{"compound": "antiperovskite Co3ZnN", "method": "PET-OMat-S (machine-learned potential)", "lowest optical phonon at the zone centre (negative if imaginary) [cm⁻¹]": 167.8}
{"compound": "trigonal CrMoN2", "space_group": "P-3m1", "system": "-2.25% biaxial strain in the (11-20) plane", "method": "r2SCAN", "remark": "doubtful", "density of states within about 0.2 eV of the Fermi level [states/eV per atom]": 0.649, "mean Fermi velocity [10⁵ m/s]": 4.430}
{"compound": "cubic Si3N4", "method": "RPBE", "volume [Å³/atom]": 8.6, "experiment": "Si3N4 (P63/m): volume = 10.39 Å³/atom (200 K, diffraction)"}
{"compound": "δ′-Ti2N", "space_group": "I41/amd", "system": "-1% biaxial strain in the (100) plane", "method": "PET-OMat-S (machine-learned potential)", "energy relative to the unstrained cell [meV/atom]": 2.813, "mean in-plane stress, positive in tension [GPa]": -3.642}
{"compound": "CeTi", "space_group": "R-3m", "method": "PET-OMat-S (machine-learned potential)", "formation energy [eV/atom]": 0.26}
{"compound": "NbMoTiVSi4", "space_group": "Pmm2", "system": "-2.4% biaxial strain in the (010) plane", "method": "PET-MAD-S 1.6 (machine-learned potential)", "volume [Å³/atom]": 14.1}
{"compound": "orthorhombic AlNbO4", "space_group": "Imm2", "system": "+2% biaxial strain in the (001) plane", "method": "PBEsol", "remark": "doubtful", "electron effective mass [m_e]": 1.39}
{"compound": "VReS2Te2", "space_group": "P-6m2", "method": "rev-vdW-DF2", "volume [Å³/atom]": 21.3}